First-principles data

formula  symmetry  system  experiment  method  remark  result
PtZnPb2O6  R3  R3 order with 68% unlike pairs  -  PBEsol  -  volume per atom 13 Å³/atom
C4H6N6O3  No. 15  at 3 GPa  -  r²SCAN+D3(BJ)-ATM  -  harmonic mean of the directional hole effective masses 3.330 m_0
Nb4V4Ru4Al3Ga  No. 215  -  -  MS-PBEl  doubtful: it includes the strain energy of another functional's geometry  ΔHf -0.5 eV/atom
Co2N  Pnnm  -  volume = 9.52 Å³/atom (diffraction)  PBEsol  -  volume per atom 9 Å³/atom
Pt-Au compound Pt3Au7  No. 38  -  -  optPBE-vdW  -  mean density of states in a window of roughly ±0.2 eV centred on EF 0.475 states/eV per atom
Ba-Sr-La compound BaSr4La4  No. 139  -  -  PBEsol  -  calculated VBM–CBM gap 0.0 eV
Ag-In-Sn compound Ag6InSn  No. 187  -  -  PBEsol  -  ΔHf -0.1 eV/atom
MnFe4Al3  P4/mmm  -  -  PBEsol+SOC  doubtful: the run may have ended in a false, metastable or unconverged electronic or spin state  net magnetization 0.2 μB/atom
barium lead ruthenium germanide (BaPbRuGe2)  No. 107  -  -  PBEsol  without LO-TO splitting  top zone-centre optical mode 233 cm-1
Ta-Co compound TaCo2  No. 227  -  volume = 12.59 Å³/atom (diffraction)  LDA  doubtful  volume per atom 12 Å³/atom
Lu-Rh-Ni compound LuRh2Ni  No. 123  on the lattice of LuPt2Ni  -  WC  -  mean density of states in a window of roughly ±0.2 eV centred on EF 1.306 states/eV per atom; average Fermi velocity 2.938 10⁵ m/s; largest local spin magnetic moment μ_spin 0.000 μ_B
vacancy-ordered double perovskite Rb2SeBr6  -  +1.2% uniaxial strain along [111]  -  LDA  doubtful  electron band mass 0.43 m_0